Computed values

| Formula | Space group | System | Functional | Remark | Result | experiment |
|---|---|---|---|---|---|---|
| Ca3MgMo4O16 | #5 | strained +3% in shear between [001] and [010] | r2SCAN | doubtful: a label or description may not fit the structure that was computed | longest Mo bond length in the first coordination shell 2.247 Å | - |
| RhGe2 | #225 | - | HSEsol | - | calculated band gap 0.00 eV | - |
| Pt7Ni | Fm-3m | - | LDA | - | DOS near EF (about ±0.2 eV) 1.719 states/eV per atom; spin polarization near the Fermi level -23.24 %; maximum local spin moment 0.818 Bohr magnetons | - |
| CdZn5Se2Te4 | #156 | - | r2SCAN | - | D_calc 5.548 g cm⁻³; mean nearest-neighbour (NN) spacing 2.577 Å; lattice parameter a 4.258 Å; unit-cell parameter c 21.11 Å; ⟨dNN⟩ (Cd site, 4-fold coordination) 2.772 Å | - |
| platinum dibismuthide | #12 | - | AM05 | - | calculated band gap 0.00 eV | PtBi2 (Pa-3): band gap 0 eV (a metal, no gap) |
| CaIn2Po4 | #97 | - | PET-MAD-S 1.6 (machine-learned potential) | - | bulk modulus B0 25 GPa | - |
| In6Al2O | #225 | cell parameters taken from Y6Al2O | PBEsol | - | DOS near EF (about ±0.2 eV) 0.486 states/eV per atom | - |
| LiNbO3-type ZnTiO3 | R3c | - | HSE06 | - | calculated band gap 4.61 eV | ZnTiO3 (R-3): band gap 3.1 eV |